Computed values

hexagonal ordered GaTe0.5Se0.5 (P-6m2) by rVV10 => computed band gap Eg 0.00 eV; vs lab value: GaTe0.5Se0.5 (alloy, monoclinic, C2/m): band gap 1.8 eV (nanostructure, photoluminescence)
triclinic Cd3As2O8 (P-1) by HSEsol => computed band gap Eg 3.40 eV
monoclinic KRb2InF4 (Pm) by HSE06 => computed band gap Eg 3.92 eV
tetragonal CaAuHg3 (I4mm) by r2SCAN+D3(BJ)-ATM => computed band gap Eg 0.00 eV
hexagonal AuCuGa2O4 (P-6m2), at 8 gigapascals by HSE06 => computed band gap Eg 1.55 eV
monoclinic CaP3 (C2/m) by PBEsol (remark: doubtful: the gap is so narrow that the bands may be crossed or inverted) => computed band gap Eg 0.11 eV
TiAuIn (F-43m), +3% biaxial strain in the (001) plane by HSE06 => computed band gap Eg 0.56 eV
tetragonal Na4OCl2 (I4/mmm) by DD-RSH-CAM => computed band gap Eg 5.74 eV
monoclinic LuFCl2 (C2/c), at 4 gigapascals by r2SCAN => computed band gap Eg 5.48 eV
tetragonal W2Ru (P4/mmm), using the Ta2Ru cell parameters by HSE12 => computed band gap Eg 0.00 eV
tetragonal Hf3Te2 (I4/mmm) by LDA => computed band gap Eg 0.00 eV
orthorhombic Ca2CO4 (Pnma) by RS-DDH => computed band gap Eg 7.01 eV
KCuCl2 (R-3m), +2% biaxial strain in the (0001) plane, other dimensions held by r2SCAN => computed band gap Eg 3.39 eV
tetragonal Sc3RuAg2 (P4/mmm), under uniaxial strain of +2% in the [001] direction, other dimensions fixed by HSEsol => computed band gap Eg 0.00 eV
tetragonal Rb2GeF2Cl4 (I4/mmm) by LDA => computed band gap Eg 2.89 eV
monoclinic Rb2NaInI3Cl (Pm) by HSE06 => computed band gap Eg 3.53 eV
trigonal BaPtTeO6 (P312) by evGW@r2SCAN => computed band gap Eg 5.10 eV
orthorhombic Pb2CdSSe2 (Imm2) by HSE06 => computed band gap Eg 0.89 eV
rhombohedral ordered Ba0.5Ca0.5Te (R3m), using the BaSrTe2 cell parameters by HSE06 => computed band gap Eg 2.47 eV
D022 VNi3 (I4/mmm) by WC => computed band gap Eg 0.00 eV
tetragonal TaCoGe (P4/nmm), +0.75% [001] uniaxial strain by HISS => computed band gap Eg 0.00 eV
triclinic Sr2TlInBr2Cl4 (P1) by DSH => computed band gap Eg 5.63 eV
tetragonal TiSi4C5 (I-4), (001) in-plane biaxial strain of +3.6% by HSE06 => computed band gap Eg 2.73 eV
monoclinic MgSc2HfN4 (P2/m), +1% [100] uniaxial strain by r2SCAN (remark: doubtful: the gap is so narrow that the bands may be crossed or inverted) => computed band gap Eg 0.14 eV